Computed values

## ordered Sc₀.₈In₀.₂N (space group No. 166), -1% (0001) biaxial strain
DFT (PBE) results
strain perpendicular to the (0001) plane: 0.465 %

## FeCoNi₂ (space group No. 51), (001) plane strained biaxially by +1.6%, remaining dimensions unchanged
MACE-MPA-0 (machine-learned potential) results
energy difference ΔE with respect to the unstrained lattice: 7.631 meV/atom
avg. in-plane stress (+ = tension): 6.547 GPa

## ordered Hf₀.₅Zr₀.₅Nb₂N₃ (space group No. 12)
DFT (PBEsol) results
mean Nb-site bond distance (CN = 6): 2.229 Å

## ordered Hg₀.₅Zn₀.₅Te (space group No. 160), +1.2% (0001) biaxial strain
DFT (PBEsol) results
energy difference ΔE with respect to the unstrained lattice: 2.132 meV/atom
avg. in-plane stress (+ = tension): 0.951 GPa

## ScIn₂GaO₆ (space group No. 146), +3% (0001) biaxial strain
DFT (PBE) results
avg. in-plane stress (+ = tension): 9.318 GPa

## ordered TiNiGe₀.₅Si₁.₅ (space group No. 6), +1% (001) biaxial strain
DFT (PBE) results
lattice parameter along the a axis: 5.970 Å
length of lattice vector b: 2.933 Å
lattice constant c: 6.519 Å
crystal density: 5.382 g/cm^3
⟨dNN⟩: 2.425 Å
d_min(Ti–first shell): 2.586 Å

## Ti2CN (space group R-3m)
LAK results
remark: doubtful: it includes the strain energy of another functional's geometry
energy difference ΔE with respect to the P-3m1 ordered configuration: -24.08 meV/atom

## Ga₂Al₂As₃Bi (space group No. 6), +3% (001) biaxial strain
PET-OMat-S (machine-learned potential) results
V/N: 27.3 Å3/atom

## RbSbF6 (space group R-3), +2.4% biaxial strain in the (10-10) plane
PBE0@PBE results
calculated minimum direct band gap: 8.242 eV

## FeNbO₄ (space group No. 65), spins antiparallel between neighbouring (010) planes
DFT-LDA results
maximum local spin moment: 3.641 Bohr magnetons
relative energy vs. the run started from ferromagnetic order: -45.65 meV per Fe atom

## ordered In₀.₅Ga₀.₅S₀.₂₅Se₀.₇₅ (space group No. 156), +2% (0001) biaxial strain
PBE+D3(BJ) results
energy difference ΔE with respect to the unstrained lattice: 5.421 meV/atom
avg. in-plane stress (+ = tension): 1.666 GPa

## ScGa3C (space group Pm-3m)
PET-OMat-S (machine-learned potential) results
remark: doubtful: the cell is unstable against strain in DFT
elastic stiffness constant C11: 101.9 GPa
elastic stiffness constant C12: 58.67 GPa
elastic stiffness constant C44: -1.71 GPa

## moissanite-6H (SiC), +1% (0001) biaxial strain
MACE-MPA-0 (machine-learned potential) results
V/N: 10.8 Å3/atom
measured: unstrained SiC (6-layer polytype, P63mc): volume 10.36 Å³/atom (diffraction)

## PtNiSi (space group No. 216), under an applied pressure of 20 GPa
PET-OMat-S (machine-learned potential) results
lowest q = 0 optical phonon frequency ν_opt (minus sign if imaginary): 229.1 cm⁻¹

## MoReS₄, sheet
DFT (PBEsol) results
average DOS within approximately ±0.2 eV of the Fermi level: 0.490 states/eV per atom

## CuSbSe₂O₈ (space group No. 6)
MACE-MPA-0 (machine-learned potential) results
V/N: 15.9 Å3/atom

## InVO₄ (space group No. 65)
DFT (PBEsol) results
V/N: 11.2 Å3/atom
measured: InVO4 (Cmcm): volume 13.53 Å³/atom (diffraction)

## RuCu₂Al₆ (space group No. 139)
PET-OMAD-S (machine-learned potential) results
V/N: 16.0 Å3/atom

## NbW₂Mo₃S₆Se₆ (space group No. 189), uniaxial strain ε = +1.5% along [0001]
GFN1-xTB (tight binding) results
V/N: 18.2 Å3/atom

## YSc₂InN₄ (space group No. 99), -1.5% (001) biaxial strain
r2SCAN meta-GGA results
remark: without LO-TO splitting
highest-frequency Γ mode without LO–TO splitting: 608 cm⁻¹

## ScGaN2 (space group I41/amd)
DFT (PBEsol) results
calculated minimum direct band gap: 1.451 eV

## Ba₂PbTi₃O₉ (space group No. 123), same cell size and shape as Ba₂PbHf₃O₉
DFT (PBE) results
⟨dNN⟩: 2.260 Å
mean Ti-site bond distance (CN = 6): 2.099 Å

## ordered ZrS₁.₅Se₀.₅, sheet
HSE06@PBE results
CBM depth below vacuum: 4.85 eV

## Sb₂Te₃, sheet
DFT (PBE) results
IP: 5.01 eV

## TiRuIrAl (space group P4mm)
PET-OMat-S+D3(BJ) (machine-learned potential) results
remark: without LO-TO splitting
highest-frequency Γ mode without LO–TO splitting: 417 cm⁻¹

## Cd₅HgS₆ (space group No. 156)
Stillinger-Weber (force field) results
lowest q = 0 optical phonon frequency ν_opt (minus sign if imaginary): 39.01 cm⁻¹

## MgSn₅O₆ (space group No. 99)
AM05 results
remark: doubtful: it includes the strain energy of another functional's geometry
E_form: -1.41 eV per atom

## KBiVO₄ (space group No. 148)
PBE+U results
maximum local spin moment: 1.030 Bohr magnetons

## GaIn3N4 (space group P-43m)
DFT (PBEsol) results
bulk modulus: 146 GPa

## Ru (space group No. 229), under an applied pressure of 4 GPa
MACE-MPA-0 (machine-learned potential) results
V/N: 14.2 Å3/atom
measured: Ru (P63/mmc) at ambient pressure: volume 13.57 Å³/atom (diffraction)

## LaNbO₄ (space group No. 31)
LAK results
calculated energy gap: 3.29 eV
measured: LaNbO4 (monoclinic fergusonite, C2/c): band gap 4.35 eV (powder, UV-vis diffuse reflectance)

## WMo3Ru4 (space group P-6m2)
DFT-LDA results
remark: doubtful: it includes the strain energy of another functional's geometry
E_form: 0.09 eV per atom